DFT results

Calculations on Sn$_{3}$Hg$_{2}$PbS$_{6}$ (P$\bar{3}$1m, No. 162) with r2SCAN meta-GGA yield a density of 6.565 g/cm³, a mean distance to the nearest neighbour of 2.779 Å, a lattice constant a of 6.435 Å, a lattice constant c of 8.160 Å, a mean distance from Hg to its 12 nearest neighbours of 3.535 Å and a mean distance from Pb to its 12 nearest neighbours of 3.497 Å.
With r2SCAN meta-GGA, we obtain for Ti$_{2}$RuPtGa$_{2}$ (P$\bar{6}$m2, No. 187) a resistivity times mean free path, ρλ (along c) of 9.114 10⁻¹⁶ Ω m².
With r2SCAN meta-GGA, we obtain for AlAsS$_{4}$ (I$\bar{4}$, No. 82) a computed smallest direct gap of 2.222 eV.
Calculations on CsRbK$_{2}$Se$_{2}$ (P4mm, No. 99) with r2SCAN meta-GGA yield a lowest optical phonon at the zone centre (negative if imaginary) of 36.65 cm⁻¹, a mean electronic relative permittivity of 3.423, a long-wavelength refractive index (mean over directions) of 1.850 and a birefringence (extraordinary less ordinary index) of 0.033.
Calculations on CdIn$_{2}$PbAs$_{4}$ (I$\bar{4}$2m, No. 121) with GGA-PBEsol (remark: without LO-TO splitting) yield a highest zone-center phonon of 215 cm-1.
With rVV10, we obtain for BiSAt (P2$_{1}$/m, No. 11) a formation energy of -0.50 eV/atom.
With DFT-LDA, we obtain for ordered PtSe$_{1.5}$Te$_{0.5}$ (P3m1, No. 156) (at 1 GPa) a volume of 19.9 Å³/atom.
With r2SCAN meta-GGA, we obtain for Ba$_{4}$BiSbO$_{8}$ (Cmmm, No. 65) (remark: without LO-TO splitting) a highest zone-center phonon of 694 cm-1.
Calculations on Mg$_{2}$GeSiAs$_{4}$ (I$\bar{4}$2m, No. 121) with r2SCAN meta-GGA yield a formation energy of -0.32 eV/atom.
Calculations on Li$_{2}$InAlSe$_{3}$S (P1, No. 1) with r2SCAN meta-GGA yield a hole mass (harmonic mean over directions) of 0.687 m_e, a highest zone-centre vibration of the computed cell of 413.5 cm⁻¹ and an energy of mixing from Li2InAlSe4 and Li2InAlS4 in the I-4 structure of 2.621 meV/atom.
Calculations on BaMnGa$_{2}$Ge (P4/mmm, No. 123) with WC (remark: without LO-TO splitting) yield a highest zone-center phonon of 337 cm-1.
With HSE06+D3(BJ), we obtain for 2H-NbS$_{2}$ (+1% uniaxial strain along [11-20]) (remark: without LO-TO splitting) a highest zone-center phonon of 437 cm-1. Experimentally, unstrained NbS2 (3-layer polytype, R3m) has a highest zone-centre phonon of 450 cm⁻¹ (Raman spectroscopy).
Calculations on CsCO$_{3}$ (R$\bar{3}$c, No. 167) with MS2 yield a volume of 23.6 Å³/atom.
With r2SCAN meta-GGA, we obtain for WAlO4 (Cmmm) (-4.5% uniaxial strain along [001], other dimensions held) a mean distance to the nearest neighbour of 1.866 Å, a shortest distance from O to its first shell of neighbours of 1.853 Å and a longest distance from O to its first shell of neighbours of 1.979 Å.
Calculations on ZrRuSe (F$\bar{4}$3m, No. 216) (on the lattice of ZrRuTe) with PET-OMat-S (machine-learned potential) (remark: without LO-TO splitting) yield a highest zone-center phonon of 174 cm-1.
Calculations on Ba3As2P (P-62m) with GGA-PBEsol yield an electron effective mass of 0.25 m_e.
With PBEsol+SOC, we obtain for CoPt4 (I4/m) a computed band gap of 0.00 eV.
With SG4, we obtain for ordered In$_{0.2}$Ga$_{0.8}$P (R3m, No. 160) (-2% uniaxial strain along [0001]) a volume of 20.7 Å³/atom.
Calculations on HfZrS$_{2}$Se$_{2}$ (P1, No. 1) with DFT-LDA yield a volume of 22.2 Å³/atom.
Calculations on Mg$_{3}$Cd$_{3}$S$_{4}$Te$_{2}$ (P3m1, No. 156) with DFT-LDA yield a hole mass (harmonic mean over directions) of 0.382 m_e.
With r2SCAN+rVV10, we obtain for δ′-NbN (-0.8% uniaxial strain along [0001]) a volume of 10.6 Å³/atom. In experiments on unstrained NbN (P63/mmc), the volume is 10.55 Å³/atom (diffraction).
With optPBE-vdW, we obtain for HfRhPdAg (Pmmm, No. 47) a formation energy of -0.60 eV/atom.
Calculations on Cs$_{2}$RbKCl$_{4}$ (P2/m, No. 10) with r2SCAN+D3(BJ) yield a volume of 37.2 Å³/atom.
Calculations on SrPd2P4 (I4/mmm) with LAK yield a density of states within about 0.2 eV of the Fermi level of 0.145 states/eV per atom.
With PET-OMat-S (machine-learned potential), we obtain for BaAu$_{2}$Cu$_{3}$ (P6/mmm, No. 191) a volume of 19.6 Å³/atom.
Calculations on In$_{2}$Al$_{2}$PSb$_{3}$ (R3m, No. 160) with optB86b-vdW yield a computed band gap of 0.00 eV.
Calculations on AsPS$_{3}$ (Pc, No. 7) with r2SCAN+D3(BJ) yield a hole mass (harmonic mean over directions) of 1.609 m_e, a highest zone-centre vibration of the computed cell of 476.5 cm⁻¹ and an energy of mixing from As2S3 and P2S3 in the P21/c structure of -2.680 meV/atom.
Calculations on MgB$_{2}$C$_{2}$ (Pnnm, No. 58) (+1.8% shear strain between [010] and [001]) with DFT-LDA yield an energy relative to the unstrained cell of 0.610 meV/atom and a shear stress of 1.229 GPa.
Calculations on Au$_{2}$Tl$_{2}$I$_{3}$Br$_{5}$ (P1, No. 1) (+3% biaxial strain in the (001) plane) with r2SCAN+rVV10 yield a longest distance from Tl to its first shell of neighbours of 4.266 Å and a strain normal to the (001) plane of -2.113 %.
Calculations on BeO (P4$_{2}$/mnm, No. 136) with HSE06 hybrid DFT yield a computed smallest direct gap of 9.136 eV. Measurements on BeO (wurtzite, P63mc) find a band gap of 10.6 eV.
With GGA-PBEsol, we obtain for NbAg$_{3}$Au (Cm, No. 8) a volume of 16.8 Å³/atom.
With HSE06 hybrid DFT, we obtain for Rb5NaO2Te (P4/mmm) a computed band gap of 1.62 eV.